Simulation summary

Compound, Space group, System, Method, Result, expt.
B5PAsSb3, "R3m, no. 160", -, HSE06, calculated minimum vertical band gap 1.708 eV, -
ZnN6, "P21/c, no. 14", "+1.5% uniaxial strain along [010], other dimensions held", GAM, calculated minimum vertical band gap 3.970 eV, -
Sc2In2Y3N7, "R3m, no. 160", -, HSE06, calculated minimum vertical band gap 2.399 eV; orientationally averaged effective hole mass (harmonic average) 0.599 m_e, -
Ba3Sr3As2PBr3, "Cm, no. 8", "+3.6% biaxial strain in the (010) plane, other dimensions held", N12-SX, calculated minimum vertical band gap 2.170 eV, -
Ga3B4As7, "R3m, no. 160", -, HSE06, calculated minimum vertical band gap 1.032 eV, -
Hg3ZnTe4, "Amm2, no. 38", at 2 GPa, HSE12, calculated minimum vertical band gap 0.790 eV, -
InAsO4 (indium orthoarsenate), "I41/a, no. 88", -, HSE06, calculated minimum vertical band gap 3.529 eV, -
β-cristobalite silicon(IV) oxide, "I-42d, no. 122", -2% uniaxial strain along [110], sX-LDA, calculated minimum vertical band gap 7.450 eV, "unstrained SiO2 (P42/mnm): optical gap = 8.75 eV (single crystal, 290 K, optical absorption threshold)"